First-principles data

monoclinic SnSi₅ [C2/m] by HSE06 → volume 22.2 Å³ per atom
trigonal RbNaZn₂P₂ [P3̄m1] by SevenNet-0 (machine-learned potential) → volume 23.9 Å³ per atom
tetragonal BaZrCu [P4/nmm] by r2SCAN+SOC → volume 27.7 Å³ per atom
tetragonal SrMoO₄ by r2SCAN+SOC → volume 14.6 Å³ per atom [measured: volume = 14.71 Å³/atom (diffraction)]
monoclinic In₄NSb₂As [Pm] by SevenNet-l3i5 (machine-learned potential) → volume 28.6 Å³ per atom
orthorhombic InSbS₃ [Cmc2₁] by r2SCAN+D3(BJ) → volume 23.7 Å³ per atom
Mg4NiGa [I422] by vdW-DF3-opt1 → volume 17.9 Å³ per atom
orthorhombic RuP₄ [C222₁] by OFR2 → volume 15.5 Å³ per atom [measured: RuP4 (P-1): volume = 15.44 Å³/atom (diffraction)]
trigonal CdPb₂Se₃ [P3̄m1] by PBEsol → volume 26.2 Å³ per atom
orthorhombic Ti₃Ru [Immm] by r2SCAN → volume 15.7 Å³ per atom
Cu2CdGeS2Se2 [Fmm2], -2.4% biaxial strain in the (001) plane by SCAN+rVV10 → volume 20.7 Å³ per atom
In2AlGaP3As [Cm] by GFN1-xTB (tight binding) → volume 23.9 Å³ per atom
cubic NbRhCu₄ [F4̄3m] by PET-MAD-S 1.6 (machine-learned potential) → volume 12.6 Å³ per atom
sphalerite (ZnS) by HSE06 → volume 19.9 Å³ per atom [measured: volume = 19.09 Å³/atom (diffraction)]
tetragonal ZrZn [P4/mmm] by r2SCAN+D3(BJ) → volume 18.0 Å³ per atom [measured: ZrZn (Pm-3m): volume = 18.56 Å³/atom (diffraction)]
orthorhombic IrNi [Pmmn] by HSE06 → volume 12.4 Å³ per atom
NiCuTe [F-43m] by WC → volume 16.2 Å³ per atom
orthorhombic Sr₂Bi₂O₇ [Imma] by PBEsol → volume 15.1 Å³ per atom
monoclinic ZrTi₂N [C2/m] by r2SCAN → volume 15.1 Å³ per atom
Mn2B2Si [Cmmm], -0.8% biaxial strain in the (001) plane by PBEsol → volume 8.2 Å³ per atom
tetragonal BaLaCoO₄ [I4mm] by PBEsol → volume 13.7 Å³ per atom
As3PTe6 [Cm] by r2SCAN+D3(BJ) → volume 28.7 Å³ per atom
orthorhombic Cs₂H₂FBr₃ [Fmm2] by rSCAN → volume 32.2 Å³ per atom
tetragonal MgCdHg₂Se₄ [I4̄2m], +1.6% [100] uniaxial strain by PBE0 → volume 28.6 Å³ per atom
tetragonal FeIr₂Al₃ [P4/mmm] by MACE-MPA-0 (machine-learned potential) → volume 13.0 Å³ per atom
tetragonal Ga₂AlPBi₂ [I4̄m2] by r2SCAN → volume 27.7 Å³ per atom
A15 Cr₃Si by HSEsol → volume 10.8 Å³ per atom [measured: volume = 11.81 Å³/atom (diffraction)]
orthorhombic VWNbC₃ [Imm2] by PET-OMat-S (machine-learned potential) → volume 10.4 Å³ per atom
tetragonal PNO [P4̄] by r2SCAN → volume 12.4 Å³ per atom
tetragonal WPd₃ [I4/mmm], under 5 GPa pressure by PBEsol → volume 14.3 Å³ per atom
cubic CaPt₄Ag [F4̄3m] by PET-MAD-S 1.6 (machine-learned potential) → volume 17.9 Å³ per atom
PdCu4Sb [F-43m], at 4 GPa by PBEsol → volume 13.2 Å³ per atom